{"formula": "Al4SbAs3", "sg": "P-43m", "xc": "r2SCAN+rVV10", "formation energy [eV/atom]": -0.48}
{"formula": "YBiHf2O7", "sg": "Cc", "xc": "r2SCAN", "formation energy [eV/atom]": -3.24}
{"formula": "CdPb", "sg": "I4_1md", "xc": "r2SCAN", "formation energy [eV/atom]": 0.09}
{"formula": "XeF2", "sg": "P6_3/mmc", "xc": "HSE06+D3", "formation energy [eV/atom]": -0.59, "experiment": "XeF2 (solid, I4/mmm): formation enthalpy = -164 kJ/mol (298 K)"}
{"formula": "MgTiTaN3", "sg": "P6_3mc", "xc": "r2SCAN", "formation energy [eV/atom]": -1.55}
{"formula": "KB3Se5", "sg": "Pna2_1", "xc": "r2SCAN", "formation energy [eV/atom]": -0.41}
{"formula": "CdI2-type ZrTe2", "xc": "r2SCAN", "formation energy [eV/atom]": -1.07, "experiment": "formation enthalpy = -294.1 kJ/mol, or -1.016 eV/atom (powder, 298.15 K, fluorine combustion calorimetry)"}
{"formula": "B8AsP", "sg": "R3m", "xc": "r2SCAN+rVV10", "formation energy [eV/atom]": -0.24}
{"formula": "BeP2", "sg": "C222_1", "xc": "r2SCAN", "formation energy [eV/atom]": -0.33}
{"formula": "CdIn7Ga2ON9", "sg": "P1", "xc": "r2SCAN", "formation energy [eV/atom]": -0.29}
{"formula": "Ca2Te5Cl2", "sg": "Cmcm", "xc": "rev-vdW-DF2", "formation energy [eV/atom]": -1.14}
{"formula": "B6O7N5H11", "sg": "P-1", "xc": "HSE06+D3", "formation energy [eV/atom]": -1.29}
{"formula": "TiW3N6", "sg": "P6_3/mcm", "xc": "r2SCAN", "formation energy [eV/atom]": -0.73}
{"formula": "IrSiSe3", "sg": "P-31m", "xc": "r2SCAN+rVV10", "formation energy [eV/atom]": -0.38}
{"formula": "Ag2Ga2TeS3", "sg": "C2", "xc": "HSE06", "formation energy [eV/atom]": -0.56}
{"formula": "Ba2CoB6O12", "sg": "R-3", "xc": "r2SCAN+U", "formation energy [eV/atom]": -2.76}
{"formula": "ZnHf2S4", "sg": "Pmma", "case": "no spin", "xc": "r2SCAN", "formation energy [eV/atom]": -1.50}
{"formula": "Li4IrH5", "sg": "I4/m", "xc": "r2SCAN", "formation energy [eV/atom]": -0.43}
{"formula": "AlGe2N4", "sg": "I-42d", "xc": "r2SCAN", "formation energy [eV/atom]": -0.32}
{"formula": "KSrBiTeO6", "sg": "P-1", "xc": "r2SCAN", "formation energy [eV/atom]": -1.81}
{"formula": "Ta2B", "sg": "Fddd", "xc": "r2SCAN", "formation energy [eV/atom]": -0.58}
{"formula": "Po2Te3", "sg": "R-3m", "xc": "r2SCAN+rVV10", "formation energy [eV/atom]": 0.02}
{"formula": "Sc3BeB3S", "sg": "P3m1", "xc": "r2SCAN", "formation energy [eV/atom]": -0.97}
{"formula": "LaGaGeO5", "sg": "C2/c", "xc": "r2SCAN", "formation energy [eV/atom]": -2.56}